DFT results

formula & symmetry & system & functional & remark & result & experimental value \\
\hline
LaCeBr$_{6}$ & P-6 & +2% uniaxial strain along [11-20] & PBE+D3(BJ)+U & - & largest local magnetic moment (spin contribution) 0.990 μ_B & - \\
Ba2RuPbO6 & P4/mmm & - & GGA-PBEsol & - & Voigt–Reuss–Hill shear modulus 67.64 GPa; modulus of elasticity (Hill average) 168.3 GPa; elastic constant C$_{11}$ 224.6 GPa; elastic constant C$_{12}$ 57.22 GPa; elastic constant C$_{13}$ 52.43 GPa; elastic constant C$_{33}$ 215.2 GPa & - \\
α-sodium aluminate & R-3m & - & GGA-PBE & - & elastic constant C$_{33}$ 255.2 GPa; elastic constant C$_{44}$ 66.01 GPa; Voigt-Reuss-Hill Poisson ratio ν$_{VRH}$ 0.218; polycrystalline P-wave velocity 8.572 km/s; v$_{t}$ (polycrystal) 5.147 km/s; Debye temperature Θ$_{D}$ from the average sound velocity 793.3 K & - \\
Janus SnSSe & P3m1 & at 1 GPa & PBE+D3(BJ) & - & change in cell volume -3.052 % & - \\
Ni2GeSi & Pmn21 & -1% biaxial strain in the (010) plane & vdW-DF-C09 & - & cell volume per atom 12.6 Å^3/atom & - \\
AgAlNCl & R3m & - & GGA-PBE & - & density of states N(E) averaged over approximately E$_{F}$ ± 0.2 eV 0.438 states/eV per atom & - \\
alpha-cesium lead iodide & - & - & GGA-PBEsol & - & cell volume per atom 49.0 Å^3/atom & CsPbI3 (Pnma): volume 44.39 Å³/atom (293 K, diffraction) \\
MgZn4S3Se2 & R3m & - & HSE & - & computed minimum vertical band gap 2.888 eV & - \\
Sc$_{2}$AlN$_{3}$ & I4/mmm & - & optB86b-vdW & - & cell volume per atom 10.5 Å^3/atom & - \\
TaSi$_{3}$C$_{4}$ & P3m1 & - & r²SCAN & - & density of states N(E) averaged over approximately E$_{F}$ ± 0.2 eV 0.288 states/eV per atom & - \\
MgZn$_{5}$O$_{6}$ & P3m1 & +0.8% biaxial strain in the (10-10) plane & GGA-PBE & - & cell length c 15.95 Å; density 4.965 g/cm^3; mean nearest-neighbour distance 2.004 Å; shortest Mg–X distance (X in the first shell) 1.987 Å; longest Mg bond length in the first coordination shell 2.005 Å; strain perpendicular to the (10-10) plane -0.819 % & - \\
Cu$_{2}$ZnPbS$_{4}$ & Pmn2$_{1}$ & - & SCAN & - & computed band gap 0.00 eV & - \\
W$_{2}$Mo$_{2}$SeTe$_{7}$ & P3m1 & -3% biaxial strain in the (0001) plane & HSE06@PBE & - & computed band gap 0.88 eV & - \\
NiAs-type nickel antimonide & - & - & AM05 & - & density of states N(E) averaged over approximately E$_{F}$ ± 0.2 eV 0.549 states/eV per atom; average Fermi velocity 5.940 10⁵ m/s & - \\
Ti$_{2}$CSi & R-3m & - & GGA-PBE & doubtful: it includes the strain energy of another functional's geometry & formation energy -0.75 eV per atom & - \\
NiV$_{2}$S$_{4}$ & C2/m & +1.12% shear strain between [100] and [010] & optB88-vdW & - & density of states N(E) averaged over approximately E$_{F}$ ± 0.2 eV 0.758 states/eV per atom; ΔE vs. the undeformed cell 0.258 meV atom⁻¹; shear stress 0.486 GPa & - \\
WSeTe & - & isolated sheet & r²SCAN & - & electron affinity (EA) 3.62 eV & - \\
Mo4S5Se3 & Pm & Pm order with 50% unlike pairs & LDA & - & computed minimum vertical band gap 1.169 eV & - \\
1T-hafnium diselenide & P-3m1 & - & PBE+D3(BJ) & - & bulk modulus K 37 GPa & - \\
MgCd$_{3}$Zn$_{3}$O$_{7}$ & Cm & -1.6% uniaxial strain along [001] & revPBE+D3 & - & computed band gap 0.54 eV & - \\
Cu$_{2}$GaAlO$_{4}$ & P-3m1 & - & SevenNet-l3i5+D3(BJ) (machine-learned potential) & - & bulk modulus K 170 GPa & - \\
ZrTaNb2N4 & R-3m & at 12 GPa & PET-OMat-S (machine-learned potential) & - & cell volume per atom 10.8 Å^3/atom & - \\
Ti & Im-3m & - & PBE+SOC & - & cell volume per atom 17.2 Å^3/atom & volume 17.68 Å³/atom (298 K, diffraction) \\
La$_{2}$Fe$_{3}$AlSi & P2$_{1}$/c & - & GGA-PBE & - & net magnetization 0.74 μ_B/atom & - \\
Ta$_{3}$V$_{4}$ReO$_{20}$ & Pm & - & PBE+U & - & lattice parameter along the a axis 7.018 Å; cell parameter along the b axis 5.587 Å; cell length c 12.04 Å; angle between the a and c axes of the conventional cell 90.30 degrees & - \\
cubic Na3SbSe4 & I-43m & +1% biaxial strain in the (001) plane & HSE03 & - & computed minimum vertical band gap 1.638 eV & - \\
digallium pentatelluride (Ga$_{2}$Te$_{5}$) & I4/m & - & rev-vdW-DF2 & - & formation energy -0.23 eV per atom & - \\
wurtzite silicon carbide & - & -1% uniaxial strain along [1-100] & GW (G₀W₀@LDA) & - & computed minimum vertical band gap 4.975 eV & unstrained SiC (3C, F-43m): smallest direct gap 6.0 eV (298 K) \\
HfZrMo$_{4}$ & F-43m & at 10 GPa & MACE-MPA-0 (machine-learned potential) & without LO-TO splitting & maximum zone-center phonon frequency (no LO-TO splitting) 268 cm^-1 & - \\
SRO (SrRuO$_{3}$) & C2/m & +2% biaxial strain in the (100) plane & GGA-PBE & - & longest Ru bond length in the first coordination shell 2.026 Å; strain perpendicular to the (100) plane -2.929 % & - \\
PtCu & Cmmm & at 12 GPa & WC & - & cell volume per atom 13.0 Å^3/atom & - \\
WMo & Cmmm & - & GGA-PBE & - & density 14.55 g/cm^3; mean nearest-neighbour distance 2.742 Å; lattice parameter along the a axis 3.174 Å; cell parameter along the b axis 4.499 Å; cell length c 4.473 Å; mean bond length between the W site and its 8 nearest neighbours 2.748 Å & - \\